1. tetragonal YCuOS (No. 129), at 5 GPa: HSE06 (remark: without LO-TO splitting) top optical phonon 573 cm⁻¹
2. tetragonal Si<sub>3</sub>GeSn<sub>2</sub> (No. 119): GGA-PBEsol (remark: without LO-TO splitting) top optical phonon 367 cm⁻¹
3. monoclinic CsRbH<sub>4</sub>N<sub>2</sub> (No. 6): GGA-PBEsol (remark: without LO-TO splitting) top optical phonon 3347 cm⁻¹
4. trigonal Hf<sub>4</sub>S<sub>5</sub>Te<sub>3</sub> (No. 156), on the lattice of Ti4S5Te3: rVV10 (remark: without LO-TO splitting) top optical phonon 346 cm⁻¹
5. Z phase (TaCrN): HSE12s (remark: without LO-TO splitting) top optical phonon 624 cm⁻¹
6. tetragonal Ag<sub>2</sub>HgGeS<sub>4</sub> (No. 121), -3% biaxial strain in the (001) plane, other dimensions held: HSE06 (remark: without LO-TO splitting) top optical phonon 414 cm⁻¹
7. hexagonal Zr<sub>2</sub>N<sub>2</sub>Se (No. 194), at 4 GPa: LDA (remark: without LO-TO splitting) top optical phonon 649 cm⁻¹
8. KScC2O6 (R-3): SevenNet-0 (machine-learned potential) (remark: without LO-TO splitting) top optical phonon 1364 cm⁻¹
9. rhombohedral Sn<sub>2</sub>Ge<sub>2</sub>SSe<sub>3</sub> (No. 160): MACE-MPA-0 (machine-learned potential) (remark: without LO-TO splitting) top optical phonon 221 cm⁻¹
10. tetragonal BeCN<sub>2</sub> (No. 119), at 2.5 GPa: GGA-PBEsol (remark: without LO-TO splitting) top optical phonon 2182 cm⁻¹
11. rhombohedral In<sub>4</sub>PAs<sub>2</sub>Sb (No. 160): GGA-PBEsol (remark: without LO-TO splitting) top optical phonon 301 cm⁻¹
12. trigonal Mg<sub>2</sub>CdHgTe<sub>4</sub> (No. 156), +2% biaxial strain in the (0001) plane: GGA-PBEsol (remark: without LO-TO splitting) top optical phonon 254 cm⁻¹
13. hexagonal SrCuGe (No. 194), +1.6% biaxial strain in the (11-20) plane, other dimensions held: r²SCAN (remark: without LO-TO splitting) top optical phonon 214 cm⁻¹
14. Cu2MgO4 (I41/amd): GGA-PBEsol (remark: without LO-TO splitting) top optical phonon 686 cm⁻¹
15. rhombohedral LiTlO (No. 166): rev-vdW-DF2 (remark: without LO-TO splitting) top optical phonon 508 cm⁻¹
16. orthorhombic Pt<sub>2</sub>SeS (No. 69), -1.5% uniaxial strain along [100]: r²SCAN (remark: without LO-TO splitting) top optical phonon 397 cm⁻¹
17. As2SSe2 (R-3m): LDA (remark: without LO-TO splitting) top optical phonon 263 cm⁻¹
18. tetragonal MnAgZnIn (No. 99): GGA-PBEsol (remark: doubtful: it relaxed to a cell whose proportions differ from the given one's by over 8%; without LO-TO splitting) top optical phonon 215 cm⁻¹
19. HfZr2SnC4 (P3m1): GGA-PBEsol (remark: without LO-TO splitting) top optical phonon 663 cm⁻¹
20. RuCo3Al4 (P4/mmm): MACE-MPA-0 (machine-learned potential) (remark: without LO-TO splitting) top optical phonon 369 cm⁻¹
21. monoclinic Cs<sub>2</sub>SrPb<sub>2</sub>Se<sub>4</sub> (No. 12), -1% biaxial strain in the (001) plane: GGA-PBEsol (remark: without LO-TO splitting) top optical phonon 176 cm⁻¹
22. orthorhombic Hf<sub>3</sub>Ti<sub>2</sub>In (No. 65): r²SCAN (remark: without LO-TO splitting) top optical phonon 232 cm⁻¹
23. orthorhombic Ru<sub>2</sub>CuPtO<sub>8</sub> (No. 71), -1.5% biaxial strain in the (100) plane, other dimensions held: PET-OMat-S (machine-learned potential) (remark: without LO-TO splitting) top optical phonon 742 cm⁻¹
24. tetragonal W<sub>4</sub>MoAl (No. 123): HISS (remark: without LO-TO splitting) top optical phonon 366 cm⁻¹
25. tetragonal La<sub>3</sub>Ga<sub>2</sub> (No. 139): HSEsol (remark: without LO-TO splitting) top optical phonon 128 cm⁻¹
26. SrSnO3 (Imma), +0.75% shear strain between [010] and [100]: GGA-PBEsol (remark: without LO-TO splitting) top optical phonon 729 cm⁻¹
27. Ga4Se3S (P63mc), +1.2% biaxial strain in the (0001) plane: HSE06+D3(BJ) (remark: without LO-TO splitting) top optical phonon 336 cm⁻¹ [expt.: unstrained Ga4Se3S (alloy, P-6m2): highest zone-centre phonon = 324.9 cm⁻¹ (300 K, Raman scattering)]
28. WRuAl (P3112): SevenNet-l3i5 (machine-learned potential) (remark: without LO-TO splitting) top optical phonon 322 cm⁻¹
29. orthorhombic In<sub>5</sub>PSb<sub>4</sub> (No. 44): r²SCAN (remark: without LO-TO splitting) top optical phonon 299 cm⁻¹
30. trigonal CsKAsH (No. 156), on the lattice of CsKPH: B1WC (remark: without LO-TO splitting) top optical phonon 1932 cm⁻¹
31. ZrCuSn (P63mc), +1.5% biaxial strain in the (0001) plane: GGA-PBEsol (remark: without LO-TO splitting) top optical phonon 204 cm⁻¹
32. tetragonal Ag<sub>2</sub>Au<sub>2</sub>SnSb (No. 99): r²SCAN (remark: without LO-TO splitting) top optical phonon 142 cm⁻¹